Calculated properties

crystal	space group	system	experiment	method	remark	result
trigonal ordered Sn$_{1.5}$Si$_{0.5}$GeC	P3m1	-	-	DFT (PBEsol)	-	energy of formation 0.49 eV/atom
rhombohedral AlMg	R$\bar{3}$m	(10$\bar{1}$0) surface, 3.5 Å thick layer	-	MACE-MPA-0 (machine-learned potential)	-	surface energy 0.81 J/m2
K3B2Ta2NbO12	Amm2	neutral B interstitial, 40-atom cell, from the pure elements	-	DFT (PBEsol)	-	defect formation energy 2.99 eV
hexagonal indium monosulfide	P6$_3$/mmc	ultrathin sheet, 2-layer-thick film	-	PBE+D3(BJ)	-	ionization energy 6.13 eV
cotunnite (PbCl2)	Pnma	-	a = 7.608, b = 4.525, c = 9.03 Å (on the paper's own axes)	DFT (r2SCAN)	-	lattice constant a 7.659 Å; lattice constant b 4.549 Å; lattice constant c 9.163 Å
tetragonal Ni$_2$LaGe$_2$	I4/mmm	(100) surface, 4.2 Å thick layer	-	DFT (PBEsol)	-	surface energy 1.39 J/m2
ε-indium monoselenide	-	neutral V$_\text{In}$ (site 1 of 2), Se-rich case, periodic cell with 32 atoms	-	PBE+D3(BJ)	-	defect formation energy 1.48 eV
tetragonal SnPb$_2$Se$_3$	I4/mmm	(100) surface, 6.4 Å thick layer	-	r2SCAN+rVV10	doubtful: it includes the strain energy of another functional's geometry	surface energy 0.65 J/m2
RuCuAl4	P4/nmm	(100) surface, 4.1 Å film	-	r2SCAN+SOC	-	work function 4.44 eV
rhombohedral Sn$_2$SiC	R3m	-	-	DFT (LDA)	-	density of states within about 0.4 eV of the Fermi level 0.219 states/eV per atom
trigonal ordered InSe$_{0.5}$S$_{0.5}$	P$\bar{3}$m1	-	-	PBE+D3(BJ)	-	lowest optical phonon at the zone centre (negative if imaginary) 19.23 cm⁻¹
tetragonal ordered Sn$_{0.25}$Si$_{0.25}$Ge$_{0.5}$	I$\bar{4}$2d	(110) surface, 8.2 Å layer with hydrogen surface passivation	-	DFT (PBEsol)	-	calculated band gap 1.07 eV
trigonal ZnHg$_2$S$_2$Se	P3m1	-	-	r2SCAN+D3(BJ)-ATM	doubtful: it includes the strain energy of another functional's geometry	energy of formation -0.43 eV/atom
GaAl2PAs2	P3m1	(11-20) surface, 5.9 Å film	-	HSE06@PBE	-	electron affinity 4.81 eV
orthorhombic ordered SnS$_{0.5}$Se$_{0.5}$	Pmn2$_1$	(100) surface, 4.1 Å thick layer	-	DFT (PBEsol)	-	electron affinity 4.11 eV
monoclinic zirconia	-	(010) surface, 7.8 Å thick layer	ZrO2 (monoclinic, P21/c): mean surface energy = 1.9 J/m² (surface enthalpy, derived from experimental data)	rigid-ion Morse (force field)	-	surface energy 3.83 J/m2